crystal & space group & system & method & remark & average volume per atom [Å3/atom] & measured \\
\hline
SnCdO2 & #99 & - & PBE+D3(BJ) & - & 17.0 & - \\
BiVTe4 & P2/m & -2.4% biaxial strain in the (001) plane & PET-OMat-S (machine-learned potential) & doubtful: it relaxed to a cell whose proportions differ from the given one's by over 8% & 30.1 & - \\
ordered W0.5Mo0.5Se2 & #51 & - & PBE+D3(BJ) & - & 19.8 & - \\
pyrochlore In2Ge2O7 & - & (110) plane strained biaxially by -0.5% & MACE-MPA-0 (machine-learned potential) & - & 10.9 & unstrained In2Ge2O7 (C2/m): volume = 12.73 Å³/atom (300 K, diffraction) \\
wurtzite AlN & #186 & (0001) plane strained biaxially by -2.4% & PBEsol+D3(BJ) & - & 10.0 & unstrained AlN (P63mc): volume = 10.43 Å³/atom (diffraction) \\
HfTi2Nb3N6 & #12 & - & DFT (PBEsol) & - & 10.3 & - \\
V6As5P & #189 & 3 GPa & SevenNet-0 (machine-learned potential) & - & 14.7 & - \\
ordered Sc0.5In0.5N & #166 & (10-10) plane strained biaxially by +1% & DFT (PBE) & - & 12.5 & - \\
zinc-blende CdTe & #216 & - & SevenNet-l3i5 (machine-learned potential) & - & 36.4 & volume = 34.01 Å³/atom (diffraction) \\
TiPt7Si5Ge3 & #6 & uniaxial [100] strain of +0.75% & DFT (PBEsol) & - & 15.5 & - \\
HfIr3 & #221 & - & RPBE & - & 15.8 & volume = 15.23 Å³/atom (diffraction) \\
ordered W0.5Mo0.5O3 & #123 & 2.5 GPa & vdW-DF2 & - & 14.4 & - \\
LiI & Fm-3m & - & r2SCAN+SOC & - & 27.3 & volume = 27.00 Å³/atom (diffraction) \\
VSnS4 & #65 & 3 GPa & SevenNet-0 (machine-learned potential) & - & 20.3 & - \\
Mn2HgPb & #123 & - & DFT (PBE) & not the ground state & 20.2 & - \\
AgAuIn2O4 & #187 & - & MACE-MPA-0 (machine-learned potential) & - & 15.6 & - \\
Nb3O7F & Cmmm & - & DFT (PBE) & - & 12.3 & - \\
Cd3S2Te & #156 & - & Stillinger-Weber (force field) & - & 27.6 & - \\
beta′-MgAg & - & - & vdW-DF-C09 & - & 17.8 & volume = 16.85 Å³/atom (diffraction) \\
Cs3La3Si2I4 & Cc & - & DFT (PBE) & - & 46.1 & - \\
B1 LiCl & - & (110) plane strained biaxially by +4.5% & MACE-MPA-0 (machine-learned potential) & - & 18.5 & unstrained LiCl (Fm-3m): volume = 17.00 Å³/atom (diffraction) \\
ZrN & #216 & - & r2SCAN meta-GGA & - & 15.3 & ZrN (Fm-3m): volume = 11.99 Å³/atom (diffraction) \\
La2FeAlO6 & Fm-3m & at 12 GPa & PBE+U & doubtful & 11.0 & - \\
ordered Sc0.5Al0.5N & #160 & - & LAK & - & 12.7 & - \\
SiSn & Cm & - & DFT-LDA & - & 25.6 & - \\
ZrNbN2 & #187 & uniaxial [11-20] strain of +1.2% & DFT (PBE) & - & 11.4 & - \\
ordered InP0.5As0.5 & #115 & (001) plane strained biaxially by +1% & GFN1-xTB (tight binding) & - & 27.5 & - \\
AgSe3 & #123 & - & DFT (PBEsol) & - & 21.3 & - \\
beta-Li3PO4 & - & uniaxial [001] strain of +2.4% & MACE-MPA-0 (machine-learned potential) & - & 10.3 & unstrained Li3PO4 (Pmn21): volume = 9.72 Å³/atom (diffraction) \\
defect chalcopyrite ZnIn2Te4 & - & - & DFT-LDA & - & 32.2 & - \\
ordered AlP0.5As0.5 & #115 & - & PET-OMAD-S (machine-learned potential) & - & 21.6 & - \\
SrAgMnAs2 & #119 & - & SevenNet-0 (machine-learned potential) & - & 22.8 & - \\